Calculated properties

Fe3Ni2 (P4/mmm) | SevenNet-0 (machine-learned potential) | atomic volume 11.4 Å³/atom
AlPS4 (I222) | r²SCAN+D3(BJ) | theoretical bandgap 2.82 eV
Sc2Ti2O7 (C2/m, no. 12), -0.75% [100] uniaxial strain | PBEsol | static relative permittivity 15.9
B4N3P (Amm2) | PBEsol (remark: doubtful: the gap is so narrow that the bands may be inverted) | direction-averaged hole mass mh (harmonic mean) 0.259 m0
zinc-blende GaN (F-43m, no. 216), +1% [111] uniaxial strain | PBEsol | unit cell dimension a 4.506 Å | density 6.078 g/cm^3 | mean NN distance 1.949 Å | shortest bond length from Ga to its first coordination sphere 1.949 Å | distance from gallium to the furthest atom in its first coordination sphere 1.958 Å | average transverse strain -0.171 % [lab value: unstrained GaN (cubic, F-43m): a = 4.5 Å; unstrained GaN (zincblende, F-43m): density = 6.095 g/cm³]
Li2Zn2PAs (R3m, no. 160), under biaxial strain of +1.2% in the (0001) plane | PBE | theoretical bandgap 0.85 eV
zinc-blende GaAs (F-43m), -3% uniaxial strain along [111] | bond-order (force field) | atomic volume 22.4 Å³/atom [lab value: unstrained GaAs (F-43m): volume = 22.59 Å³/atom (diffraction)]
Hf2MoVO8 (Cmm2, no. 35) | PBEsol | density 7.667 g/cm^3 | mean NN distance 1.990 Å | unit cell dimension a 6.651 Å | unit cell dimension b 6.695 Å | lattice parameter c 6.147 Å | ⟨dNN⟩ (Mo site, 6-fold coordination) 1.986 Å
ZrTiO4 (P-4m2, no. 115), under 8 GPa | RPBE (remark: doubtful) | direction-averaged hole mass mh (harmonic mean) 1.553 m0
Ba2PbSnO6 (P4/mmm, no. 123) | PBEsol | atomic volume 15.3 Å³/atom
GeSiN2O (P21), +2% biaxial strain in the (100) plane | GW (G0W0@PBE) | theoretical lowest direct band-gap energy E_dir 5.401 eV
MoRe (Cmm2, no. 35) | PBE | atomic volume 15.4 Å³/atom